DFT results

Formula	Symmetry	Case	Theory	Remark	Result	expt.
Al2CoCu	P4/mmm	(110) facet, slab thickness = 6.0 Å	LDA	-	work function 4.9 eV	-
lautite (CuAsS)	-	(001) facet, slab thickness = 10.7 Å	RPBE	-	calculated band gap 0.0 eV	-
Al5P3As2	R3m	(11-20) facet, slab thickness = 5.9 Å	HSE06	doubtful: the step to a band edge, which was taken from another method's bands, may not hold here	calculated band gap 1.0 eV	-
MoWTe4	Cm	freestanding sheet, 1L	rev-vdW-DF2	-	electron affinity 3.9 eV	-
AlBN2	P3m1	(11-20) facet, slab thickness = 12.8 Å	r2SCAN	doubtful: it includes the strain energy of another functional's geometry	surface energy 0.7 J/m2	-
Mg3CaO8	R-3	neutral Ca antisite on the Mg site (Ca_{Mg}), 24-atom cell, chemical potentials of the pure elements	PBE	doubtful: it includes the strain energy of another functional's geometry	formation energy 0.4 eV	-
FePt (iron platinum)	-	(110)-oriented film, approximately 8 Å thick, with Co on the outermost Fe sites	vdW-DF-cx	-	work function 4.9 eV	-
bcc elemental tantalum	-	neutral Ta self-interstitial (Ta_{i}), periodic cell with 32 atoms	r2SCAN	-	density of states within about 0.4 eV of the Fermi level 1.002 states/eV per atom	-
rock-salt cadmium monosulfide	Fm-3m	-	r2SCAN	-	lattice constant a 5.460 Å; density 5.896 g/cm³; mean distance to the nearest neighbour 2.730 Å; mean distance from S to its 6 nearest neighbours 2.730 Å	a = 5.464 Å (powder); CdS (wurtzite, zincblende): density = 4.82 g/cm³ (300 K)
Pt3ZrSeS7	-	freestanding sheet	PBE	doubtful	ionization energy 6.2 eV	-
Al3GaPSbAs2	Amm2	-	PBE	-	hole mass (harmonic mean over directions) 0.161 m_e; shear modulus (Hill average) 38.18 GPa; Young's modulus (Hill average) 95.45 GPa; highest zone-centre vibration of the computed cell 379.8 cm⁻¹; energy of mixing from GaAl3PSb3 and GaAl3PAs3 in the Amm2 structure 18.31 meV/atom	-
GeSi7	Pm	P substituting for Ge (P_{Ge}), 1 out of 4	r2SCAN	-	substitution energy 0.3 eV	-
AlGaInAs3	Imm2	(100) facet, slab thickness = 4.2 Å	PBE	-	electron affinity 3.8 eV	-
Ni6FeSb	P4/mmm	neutral missing Ni atom (V_{Ni}) (next to 4 Fe and 8 Ni), periodic cell with 32 atoms	MS2	-	density of states within about 0.4 eV of the Fermi level 0.639 states/eV per atom; spin polarisation near the Fermi level -41.94 %; net spin moment of the cell 23.41 μB; largest spin moment on one atom 3.091 μB	-
Hg2SeTe	P3m1	Au substituting for Hg (next to 3 Se and 1 Te), 1 in 18	LDA	doubtful: it includes the strain energy of another functional's geometry	substitution energy 0.7 eV	-
C	Fd-3m	P substituting for C, 1 in 54	PBE	-	lattice constant a 3.605 Å; mean distance from the doped site to its 4 nearest neighbours 1.707 Å; change in volume per atom 2.855 %	-